Calculated properties

At the r2SCAN+rVV10 level, PbTeO3 (P21/m) (-2% uniaxial strain along [010]) shows an electron band mass of 1.66 m0.

According to MACE-MPA-0 (machine-learned potential), tetragonal SnGeC14 (P-4m2, No. 115) (+1% (001) biaxial strain) has an E_strained − E_unstrained of 1.978 meV/atom and an average in-plane stress (tensile positive) of 4.228 GPa.

At the GGA-PBEsol level, rhombohedral MgPbN2 (R-3m, No. 166) shows a mass density of 8.720 g/cm3, an average nearest-neighbor distance of 2.302 angstrom, a lattice parameter along the a axis of 3.286 angstrom, a lattice parameter c of 15.85 angstrom and a ⟨d⟩ from the Pb site to its 6 NNs of 2.332 angstrom.

According to GGA-PBE, rock-salt ScN (Fm-3m) (-3.6% uniaxial strain along [110], other dimensions held) has a density of states within about 0.2 eV of the Fermi energy of 0.030 states/eV per atom.

At the PBE+D3(BJ) level, 2H-WSSe shows an atomic volume of 19 Å³/atom.

At the PBE+D3(BJ) level, Mo2S3Se (P3m1) shows a calculated VBM–CBM gap of 0.7 eV. In the lab, Mo2S3Se (alloy, P63/mmc) shows an optical gap of 1.79 eV (1 layer, photoluminescence).

According to GGA-PBEsol, rhombohedral PrZnPO (R-3m, No. 166) (constrained to the GdZnPO lattice) has a density of states within about 0.2 eV of the Fermi energy of 1.620 states/eV per atom, a spin polarisation of the electronic states near the Fermi level of 100 % and a largest local spin magnetic moment μ_spin of 1.845 μ_B.

At the rev-vdW-DF2 level, trigonal Sc2Ge2Te5 (P-3m1, No. 164) (P-3m1 atomic arrangement with 0% mixed pairs) shows a density of states within about 0.4 eV of the Fermi energy of 0.518 states/eV per atom and a total energy minus that of the P-3m1 configuration in which 29% of pairs are unlike of 72.02 meV/atom.

At the r²SCAN level, hexagonal TaSi (P63/mmc, No. 194) (pressure: 1.5 GPa) shows an atomic volume of 20 Å³/atom.

According to r2SCAN+rVV10, orthorhombic AgAu2Sn (Pmm2, No. 25) (uniaxially strained by +3.6% along [010]) has a density of states within about 0.2 eV of the Fermi energy of 0.272 states/eV per atom.

At the PET-OMat-S (machine-learned potential) level, hexagonal Pt6GeSi2 (P-6, No. 174) (+1.5% (0001) biaxial strain) shows an atomic volume of 15 Å³/atom.

According to MS2, a sheet of Bi2InSbTe6 (remark: doubtful) has a conduction band minimum below the vacuum level of 4.7 eV.

According to PET-OMat-S+D3(BJ) (machine-learned potential), trigonal Ga8TeSe7 (P3m1, No. 156) has a modulus of rigidity (Hill average) of 17.79 GPa, an isotropic Young's modulus in the Voigt–Reuss–Hill (VRH) scheme of 44.70 GPa, an elastic stiffness coefficient c11 of 86.14 GPa, an elastic stiffness coefficient c12 of 24.48 GPa, an elastic stiffness coefficient c13 of 10.51 GPa and an elastic stiffness coefficient c33 of 38.12 GPa.

At the Stillinger-Weber (force field) level, monoclinic CdHg3Se2Te2 (Pm, No. 6) shows an atomic volume of 31 Å³/atom.

At the GGA-PBE level, trigonal Ga5AlN6 (P3m1, No. 156) shows a ΔEf of -0.6 eV/atom.

According to revPBE, tetragonal MnFe2Ni9 (P4/mmm, No. 123) (-1.5% (110) biaxial strain) has a calculated VBM–CBM gap of 0.0 eV.

According to DFT-LDA, ZrWGe2 (P-6m2) has a ΔEf of 0.0 eV/atom.

At the SevenNet-l3i5 (machine-learned potential) level, rhombohedral Bi (R-3m) shows a ΔE (vs. Pm-3m phase) of -46.38 meV/atom.

According to DFT-LDA, monoclinic Sr2RuSnO6 (C2/m, No. 12) (-1% (100) biaxial strain) has a density of states within about 0.2 eV of the Fermi energy of 0.488 states/eV per atom, a spin polarisation of the electronic states near the Fermi level of -95.78 % and a largest local spin magnetic moment μ_spin of 1.308 μ_B.

According to r²SCAN, a sheet of CrNbSe4 has a total magnetic moment per atom of 0.4 μB/atom.

At the GGA-PBEsol level, monoclinic In3ScN4 (Pm, No. 6) shows a mass density of 6.111 g/cm3, an average nearest-neighbor distance of 2.122 angstrom, a lattice parameter along the a axis of 5.625 angstrom, a b-axis lattice constant of 3.530 angstrom, a lattice parameter c of 6.096 angstrom and a lattice parameter β (conventional cell) of 90.03 degrees.

According to SevenNet-l3i5 (machine-learned potential), orthorhombic KBiSn2O6 (Amm2, No. 38) has a bulk modulus B0 of 114 GPa.

At the PET-OMat-S (machine-learned potential) level, WNb3 (P4/mmm) shows a lowest optical phonon frequency at Γ (imaginary shown as negative) of 133.8 cm⁻¹.

According to GGA-PBEsol, hexagonal cadmium selenide ([11-20], [1-100] shear strain component = +2.25%) has a lowest optical phonon frequency at Γ (imaginary shown as negative) of 30.30 cm⁻¹.